1. ordered In$_{0.4}$Ga$_{0.6}$As$_{0.2}$Sb$_{0.8}$ [#160]: PET-OMat-S (machine-learned potential) V/N 31.2 Å^3/atom
2. ScLaAl$_2$O$_6$ [#164]: PBEsol lowest q = 0 optical phonon frequency ν$_{opt}$ (minus sign if imaginary) 107.2 1/cm, mean electronic dielectric constant ε$_∞$ 4.223, directionally averaged long-wavelength refractive index 2.055, signed birefringence (n$_ε$ − n$_ω$) -0.048
3. germanium monosulfide (GeS) [#51]: HSE06+D3(BJ) computed direct band gap 0.906 eV [experimental value: GeS (Pnma): smallest direct gap = 1.6 eV (single crystal, room-temperature absorption)]
4. CdMnSi [#129], same cell size and shape as MgMnSi: HSE06 (remark: doubtful) bulk modulus K 24 GPa
5. TiCo$_2$Al [#225], same cell size and shape as TiPt$_2$Al: LDA total magnetic moment per atom 0.25 Bohr magnetons per atom [experimental value: unstrained TiCo2Al (Heusler): saturation moment per atom = 0.185 μB]
6. In$_2$Ga$_4$Te$_3$S$_3$ [#8], shear strain of +4.5% between the [010] and [001] directions: optB88-vdW total energy per atom referenced to zero strain 1.561 meV atom⁻¹, tangential stress 0.393 GPa
7. Gd$_3$In$_5$O$_{12}$ [#230]: mTASK highest spin magnetic moment among all atomic sites 6.781 μ_B
8. Ca4O2TeSe [Amm2]: r2SCAN direction-averaged hole mass m$_h$ (harmonic mean) 0.439 m_0, median of the optical transition energies 6.123 eV
9. Ga6PAs5 [R3]: WC CBM effective mass 0.04 m_0
10. Lu$_2$Fe$_2$O$_3$Se$_2$ [#139]: PBEsol+DMFT largest screened d-shell local moment in the paramagnetic phase 3.710 μ_B, largest instantaneous d-shell magnetic moment 3.753 μ_B
11. PtMn [#123], +1.5% strain applied along the [100] axis: PBEsol (remark: doubtful: the run may have ended in a false, metastable or unconverged electronic or spin state) N(E) within ~0.4 eV of E$_F$ 0.619 states/eV per atom, highest spin magnetic moment among all atomic sites 3.538 μ_B [experimental value: unstrained PtMn (P4/mmm): ordered moment = 4.3 μB (powder, for Mn, 295 K, neutron diffraction)]
12. ordered RbNaAgSb$_{0.5}$P$_{0.5}$ [#6]: PBEsol density 4.280 g/cm^3, mean nearest-neighbour distance 2.857 Å, unit-cell edge length a 5.919 Å, b 5.743 Å, lattice constant c 6.918 Å, ∠(a, c) of the conventional cell 105.0 °
13. TiMnPd6 [P4/mmm], at 10 GPa: LDA total magnetic moment per atom 0.51 Bohr magnetons per atom
14. ScHfCoZn [#99], ferromagnetic (001) planes stacked antiferromagnetically: PBEsol (remark: doubtful) total magnetic moment per atom 0.00 Bohr magnetons per atom
15. TiNbGaC [#187]: HSE06 V/N 13.8 Å^3/atom
16. FePtAl2 [P4/mmm]: LDA (remark: without LO-TO splitting) highest optical phonon frequency at Γ 464 1/cm